At the GGA-PBEsol level, NaFe2As2 [I4/mmm] shows a DOS within ~0.2 eV of EF of 0.782 states/eV per atom, an electron spin polarization in an energy window around EF of -27.97 % and a max. atomic spin moment ms of 1.393 μ_B. According to WC, GeHf3O8 [C2] (+2.25% shear, axes [001] and [010]) has a me* of 0.80 m_0. At the PBE+U level, Eu3Rh3Sb4 [I-43d] shows a volume per atom of 25.1 Å³ per atom. At the GGA-PBEsol level, K2PtH4 [I4/mmm] (-0.8% [100] uniaxial strain) (remark: without LO-TO splitting) shows a highest phonon wavenumber at q = 0 (without LO–TO splitting) of 2060 1/cm. According to PBE+D3(BJ), cinnabar-type mercury telluride (remark: doubtful) has a hole eff. mass (directional harmonic avg.) of 0.976 m_0. In the lab, HgTe (F-43m) shows a hole mass of 0.5 m_e. At the Stillinger-Weber (force field) level, zinc-blende HgSe [F-43m] (+2.4% biaxial strain in the (001) plane, other dimensions held) (remark: without LO-TO splitting) shows a highest phonon wavenumber at q = 0 (without LO–TO splitting) of 207 1/cm. When unstrained HgSe (F-43m) is measured, the highest zone-centre phonon is 132 cm⁻¹ (far-infrared reflectivity). At the GGA-PBE level, sulvanite (Cu3VS4) shows a hole eff. mass (directional harmonic avg.) of 0.777 m_0. According to GGA-PBEsol, tetragonal lanthanum dicarbide [I4/mmm] (+1.6% axial strain along [001] at fixed cross-section) (remark: without LO-TO splitting) has a highest phonon wavenumber at q = 0 (without LO–TO splitting) of 1638 1/cm. At the PW91 level, half-Heusler HfNiSi (-2.25% isotropic strain within the (001) plane) shows a calculated min. direct gap of 1.041 eV. At the MACE-MPA-0 (machine-learned potential) level, antiperovskite Sc3InN shows a bulk modulus B of 101 GPa. According to HSE, BiSb3Te6 [C2/m] (remark: doubtful: it includes the strain energy of another functional's geometry) has an energy relative to the Pm ordering of -0.677 meV atom⁻¹. At the PBE0@PBE level, Li2NbBiO6 [R-3] (+3% [0001] uniaxial strain) shows a calculated electronic band gap of 3.32 eV. At the GGA-PBEsol level, a sheet of Sb2S3 shows an ionization potential of 5.80 eV. At the GGA-PBE level, Heusler TiCo2Sn (pressure: 1.5 GPa) shows a ⟨vF⟩ of 3.365 10⁵ m/s, a max. atomic spin moment ms of 1.046 μ_B, a directionally averaged bare plasma frequency of 2.699 eV and a direction-averaged ρλ of 26.80 10⁻¹⁶ Ω m². In experiments on TiCo2Sn (Fm-3m) at ambient pressure, the ordered moment is 1.03 μB (for Co, Moment per Co). At the rev-vdW-DF2 level, SnMoSe4 [P-6m2] (-3% isotropic strain within the (0001) plane) (remark: doubtful) shows a strain energy of 13.65 meV atom⁻¹. According to r²SCAN, alpha-lead fluoride (+1% isotropic strain within the (010) plane) has a static relative permittivity of 40.2. When unstrained PbF2 (cubic, Fm-3m) is measured, the static permittivity is 29.3 (temperature doubtful, printed as about 20 K). At the SevenNet-0 (machine-learned potential) level, Ba3ZrSn2O9 [Cmmm] ((001)-plane biaxial strain: -2.25%, cell clamped out of plane) shows a strain energy of 17.40 meV atom⁻¹ and a mean in-plane stress σ∥ (positive = tensile) of -8.784 GPa. According to GGA-PBEsol, LaYAl2O6 [I-42m] (pressure: 3 GPa) has a me* of 0.62 m_0. At the mBJ level, KMoIn2F6 [Fm-3m] shows a max. atomic spin moment ms of 2.677 μ_B. At the DFT-LDA level, hafnium germanate [Cmmm] (+1.5% isotropic strain within the (001) plane) (remark: without LO-TO splitting) shows a highest phonon wavenumber at q = 0 (without LO–TO splitting) of 792 1/cm. According to GGA-PBEsol, Ti6IrAu [Pm-3] (-1.5% [001] uniaxial strain) has a calculated electronic band gap of 0.00 eV. At the vdW-DF-cx level, B4C2Sn [R3m] shows a volume per atom of 9.5 Å³ per atom. According to PBE+D3(BJ), Al3PAs2 [P3m1] (+1.5% isotropic strain within the (0001) plane) has a volume per atom of 22.5 Å³ per atom. According to r²SCAN, ordered Ta0.375Nb0.625P [P3m1] has a crystallographic density Dx of 8.181 g/cm^3, a mean nearest-neighbour distance of 2.538 Å, an a-axis lattice constant of 3.329 Å, a cell length c of 26.54 Å and an average distance from the P site to its 6 nearest neighbors of 2.539 Å. According to GGA-PBEsol, ZrTi3O8 [P2/m] has a heat of formation of -3.20 eV/atom. At the GGA-PBE level, a two-dimensional structure of silver bromide shows an E_vac − E_CBM of 4.48 eV. According to GGA-PBE, PbZn5SeTe5 [P3m1] has a heat of formation of -0.42 eV/atom. According to GGA-PBEsol, titanium nitride has a DOS within ~0.2 eV of EF of 0.406 states/eV per atom, a ⟨vF⟩ of 7.272 10⁵ m/s, a shear modulus (VRH average) of 204.3 GPa, a Hill Young's modulus EH of 499.8 GPa, a c11 of 649.0 GPa and a c12 of 126.9 GPa. Experimentally, TiN (Fm-3m) has a shear modulus of 176.2 GPa, a Young's modulus of 450 GPa (298 K), a C11 of 631 GPa (cubic) and a C12 of 165 GPa (cubic). At the r²SCAN level, V6O7F5 [C2] (remark: doubtful: it includes the strain energy of another functional's geometry) shows an energy difference ΔE with respect to the Amm2 arrangement having 62% dissimilar-atom pairs of -60.46 meV atom⁻¹. According to r²SCAN+D3(BJ), TiSn3Se8 [C2/m] ((100)-plane biaxial strain: +2%, cell clamped out of plane) has a mean nearest-neighbour distance of 2.675 Å, a shortest Sn–X distance (X in the first shell) of 2.714 Å and a maximum first-shell Sn–neighbour separation r_max of 2.765 Å. According to HSE, Ti3GeO8 [Cmmm] has a calculated electronic band gap of 3.15 eV. According to PET-OMAD-S (machine-learned potential), SnHgSeTe [P4/mmm] has a volume per atom of 26.7 Å³ per atom.